Calculated properties

(101̄1)-oriented As₃Cd₃GeHg₃S₁₂Tl surface (R3, No. 146)
functional: r2SCAN+rVV10
surface formation energy: 0.49 J/m²

Cu3GeTa2NbO11 (C2221)
functional: r2SCAN+U
calculated density: 7.37 g cm⁻³
energy above the convex hull of competing phases: 34 meV per atom

Mg₂NSb (P2/m, No. 10)
functional: r2SCAN
spin polarization of the current (negative for minority spin): 0.00 %
maximum plasma frequency over all directions: 7.58 eV
bulk resistivity times mean free path, ρ0λ: 20.9 10⁻¹⁶ Ω m²
ρλ along the best axis: 13.7 10⁻¹⁶ Ω m²
root-mean-square band velocity at EF: 14.38 10⁵ m/s
a-axis plasma frequency: 7.58 eV

silver bromide (P4/nmm, No. 129)
functional: r2SCAN+rVV10
CB to CB+1 separation ΔE at the CBM k-point: 1.54 eV
minimum splitting between the top two valence bands near the VBM: 0.22 eV
lowest hole effective mass in any crystal direction: 1.10 mₑ
hole effective mass in the heaviest direction: 2.81 mₑ
depth of the highest opposite-spin valence state below the valence band maximum: 0.00 eV
energy separation between the highest and second-highest valence bands at the VBM k-point: 0.43 eV
experiment: AgBr (Fm-3m): hole mass = 1.71 m_e (single crystal, polaron mass; one of two values from band anisotropy, cyclotron resonance)

Bi₃LaNb₂O₁₁SrTe (P2₁, No. 4)
functional: r2SCANh
net magnetic moment μ: 0.00 Bohr magnetons per atom

C₂CdLi₂N₄ (P3̄m1, No. 164)
functional: HSE06
formation energy per atom: -0.33 eV atom⁻¹

CaNi3O6 (Cmmm)
functional: r2SCAN
formation energy per atom: -1.42 eV atom⁻¹

emplectite (BiCuS₂)
functional: HSE06+D3
mean atomic volume: 20.9 Å^3/atom
experiment: volume = 21.85 Å³/atom (diffraction)

Be2GaF7 (R-3), temperature: 300, grain: 20, mass of: Ga, mass: 27.0
functional: Boltzmann equation in r2SCAN, with Ga's mass set to 27
average lattice thermal conductivity at room temperature (BTE, r2SCAN) with the atomic mass of one element changed: 5.08 W/m-K
largest principal value of the r2SCAN BTE lattice thermal conductivity tensor at room temperature with the mass of one element artificially altered: 5.20 W/m-K
lowest directional κL at room temperature (r2SCAN, phonon BTE, mass of one element altered): 4.84 W/m-K
κ_lat anisotropy ratio (max/min) at room temperature from the r2SCAN phonon BTE with mass substitution on a single element: 1.07
isotopically pure average lattice thermal conductivity at room temperature (r2SCAN, BTE, one element's mass changed): 5.08 W/m-K
average phonon linewidth-to-frequency ratio at room temperature from the r2SCAN Boltzmann transport equation with the mass of one element modified: 2.52 %

potassium disilicate (Pbcn, No. 60)
functional: HSE06
net magnetic moment μ: 0.00 Bohr magnetons per atom

CuGd₂MnO₆ (P2₁/m, No. 11)
functional: r2SCAN+U
formation energy per atom: -2.68 eV atom⁻¹

AuAsTe (C2/c), temperature: 300, bands: hse06, carriers: holes, doping: 19
functional: r2SCAN's bands fitted to HSE06's (with spin-orbit coupling)
HSE06+SOC band gap of the bands used: 0.58 eV